Calculated properties

PET-OMAD-S (machine-learned potential) run on dolomite CaMgC2O6, at 12 GPa finished: volume = 10 Å³ per atom [measured: CaMgC2O6 (R-3) at ambient pressure: volume 10.67 Å³/atom (297 K, diffraction)]
DFT (PBEsol) run on InAu2Sb in P-6m2 finished: resistivity times mean free path, ρλ (in the basal plane) = 11.62 10⁻¹⁶ Ω m², resistivity times mean free path, ρλ (along c) = 15.15 10⁻¹⁶ Ω m²
DFT (LDA) run on bcc Ba, at 4.5 GPa finished: calculated band gap = 0.0 eV [measured: Ba (Im-3m) at ambient pressure: band gap 0 eV (a metal, no gap)]
SCAN run on HfSiC2 in R3m, -2.4% equibiaxial strain in (0001) finished: volume = 13 Å³ per atom